Computed values

Hf3S5Te (space group Cm), free-standing 2D crystal, 1 layer / PBE+D3(BJ) / calculated VBM–CBM gap 0.00 eV
MgLa2TiO6 (space group R-3), (11-20) surface plane, 8.4 Å film / PBEsol / valence band maximum below the vacuum level 5.97 eV
MgZnO2 (space group Ama2), (100) surface, 11.5 Å film / PBE / valence band maximum below the vacuum level 5.58 eV
B1 ZrN / PBEsol / density of states within about 0.2 eV of the Fermi energy 0.337 states/eV per atom / average v_F 10.12 10⁵ m/s
AgAlCl4 (space group C2/m), free-standing 2D crystal, 2 layers / HSE06@PBE / valence band maximum below the vacuum level 7.67 eV
AgHF2 (space group R-3m), (11-20) surface plane, 7.4 Å film / LDA / calculated direct gap E_g,dir 1.556 eV
CaIn2P2 (space group P63/mmc), (11-20) surface, 4.0 Å film / SevenNet-0+D3(BJ) (machine-learned potential) / E_surf 0.84 J/m^2
Y2InGaAl2N6 (space group P1) / SevenNet-0 (machine-learned potential) / volume 13.9 Å³/atom
Na2LiSc3N3Cl3 (space group Cm) / PBEsol / average electronic part of the relative permittivity 4.904 / long-wavelength index of refraction (isotropic average) 2.215
BaCuNiAs2 (space group I-4m2) / PBE / bulk elastic modulus 63 GPa
GaBP2 (space group P3m1) / PET-OMat-S (machine-learned potential) / elastic stiffness c44 69.25 GPa / Poisson's ratio (Hill) 0.206 / theoretical Vickers hardness (H_v, empirical model) 11.22 GPa / polycrystalline longitudinal sound velocity 7.376 km s⁻¹ / polycrystalline transverse sound velocity 4.486 km s⁻¹ / Debye temperature from elastic constants 585.3 K
PdCd3 (space group Pm-3m) / LDA (remark: doubtful) / density of states within about 0.2 eV of the Fermi energy 0.310 states/eV per atom
ordered Sn0.75Ge0.25O2 (space group Pmmm), neutral O vacancy defect (site 1 of 4), 24-atom cell / r2SCAN / mean radial shift ⟨Δr⟩ of the defect's first neighbours (negative if inward) -0.111 Å / maximum host-atom displacement 0.696 Å
SnGeSb4Se8 (space group C2/m), free-standing 2D crystal, 1 layer / rVV10 / electron affinity 5.04 eV
TaNbSe8 (space group P422) / HSE06 / calculated VBM–CBM gap 0.00 eV
Hf3NbN4 (space group Pm-3m), Zr dopant on a Hf site, 8.33% Zr / r2SCAN / density of states within about 0.4 eV of the Fermi energy 0.383 states/eV per atom
CsLiS (space group P63/mmc), (11-20) surface plane, 8.5 Å film / rSCAN (remark: doubtful: it includes the strain energy of another functional's geometry) / E_surf 0.32 J/m^2
VTiO4 (space group Cmmm), (100) surface plane, 13.0 Å film / MACE-MPA-0 (machine-learned potential) / E_surf 0.24 J/m^2
cubic AlP, neutral antisite Al on the P sublattice, 32-atom cell, P-rich / LDA (remark: doubtful: it includes the strain energy of another functional's geometry) / formation energy E_f 5.55 eV
Ag (space group R-3m) / r2SCAN / lattice parameter a 2.908 Å / length of lattice vector c 21.32 Å
WGeSi (space group I4mm), As dopant on a Si site, 1 in 9 / r2SCAN+SOC / density of states within about 0.4 eV of the Fermi energy 0.186 states/eV per atom
Lu2Pd2Pb (space group P4/mbm) / PET-OMat-S (machine-learned potential) / volume 21.7 Å³/atom [expt.: volume = 21.07 Å³/atom (diffraction)]
Nb2S3Se (space group P3m1), Fe substituting for Nb (next to 6 S), 1 in 8 / GFN1-xTB (tight binding) (remark: doubtful: the cells may differ in a second way, such as a distortion that only some of them made, so their differences needn't come from the stated change) / density of states within about 0.4 eV of the Fermi energy 0.819 states/eV per atom
Fe6CoPdNi2 (space group P4mm), Ga dopant on a Fe site (site 6 of 6), 8.33% Ga / PBEsol / density of states within about 0.4 eV of the Fermi energy 0.908 states/eV per atom / spin polarization P close to the Fermi level -35.43 % / net magnetic moment of the simulation cell (spin only) 33.98 Bohr magnetons / largest on-site spin moment 2.720 Bohr magnetons
Ta3Ge5Si (space group C2), (001) surface, 13.4 Å film / PBEsol / E_surf 1.99 J/m^2
ordered Zr0.75Ti0.25O2 (space group I-42m) / PBEsol / calculated VBM–CBM gap 3.38 eV
Co2GaAs (space group P21) / SevenNet-l3i5 (machine-learned potential) / shear modulus (VRH average) 41.22 GPa / polycrystalline Young's modulus (Hill) 113.5 GPa / Poisson's ratio (Hill) 0.376 / polycrystalline longitudinal sound velocity 4.902 km s⁻¹ / polycrystalline transverse sound velocity 2.184 km s⁻¹ / Debye temperature from elastic constants 315.2 K
ordered WSe1.5S0.5 (space group Cm), free-standing 2D crystal, 1 layer / PBE+D3(BJ) (remark: doubtful) / electron affinity 3.37 eV
Ta2NbCr3N6 (space group P31m) / optB86b-vdW / density of states within about 0.4 eV of the Fermi energy 0.577 states/eV per atom / spin polarization P close to the Fermi level 2.48 % / largest on-site spin moment 1.734 Bohr magnetons
PbScAlSnO6 (space group R3) / SevenNet-0 (machine-learned potential) / bulk elastic modulus 134 GPa
Ta2Nb4AsP5 (space group Cm) / PBE / lattice parameter a 11.95 Å / unit-cell parameter b 3.353 Å / length of lattice vector c 10.13 Å
GeSi5N8 (space group Pm), neutral Si vacancy (site 4 of 5), 28-atom cell / PBEsol (remark: doubtful: the moment doesn't fit the electron count, so bands are partly filled on this k-mesh) / net magnetic moment of the simulation cell (spin only) 3.666 Bohr magnetons / largest on-site spin moment 0.350 Bohr magnetons